Computed values

ordered ZnS0.5Te0.5 (space group P3m1), (11-20)-oriented surface, t_film = 4.0 Å by PET-OMat-S (machine-learned potential) -> γ_surf 0.12 J m-2
Ti2HfCN2 (space group I4/mmm) by MACE-MPA-0 (machine-learned potential) -> bulk modulus 270 GPa
hcp Mg (space group P63/mmc), Ag substituting for Mg, 2.78% Ag by PBEsol -> lattice parameter a 3.168 Å, lattice parameter c 5.093 Å, average distance from the impurity site to the 12 nearest atoms 3.092 Å, volume change per atom -1.580 %
intermetallic Mn3Sn (space group P63/mmc), (0001)-oriented surface, t_film = 4.2 Å by LDA -> N(E) within ~0.2 eV of E_F 1.222 states/eV per atom, near-E_F spin polarization -33.52 %, largest on-site spin moment 3.383 μ_B
intermetallic Ni3Cu3Sn2 (space group P-6m2) by PET-OMat-S (machine-learned potential) -> bulk modulus 137 GPa
manganese telluride (MnTe2) (space group Pa-3) by PET-OMat-S (machine-learned potential) -> volume per atom 21.5 A^3/atom; vs observed: volume = 27.89 Å³/atom (diffraction)
gallium vanadium carbide (GaVC2) (space group P63mc), (11-20)-oriented surface, t_film = 8.2 Å by PBEsol -> γ_surf 2.00 J m-2
antifluorite Mg2Ge (space group Fm-3m), Zn_Mg defect, sublattice concentration 1/16 by PBE (remark: doubtful) -> substitutional energy 0.60 eV